DFT-r2SCAN gives cadmium telluride [P3m1, #156] a volume of 35.3 Å³ per atom. In the lab, CdTe (F-43m) shows a volume of 34.01 Å³/atom (diffraction).

EAM (force field) gives Pd7Au [C2/m] a volume of 15.0 Å³ per atom.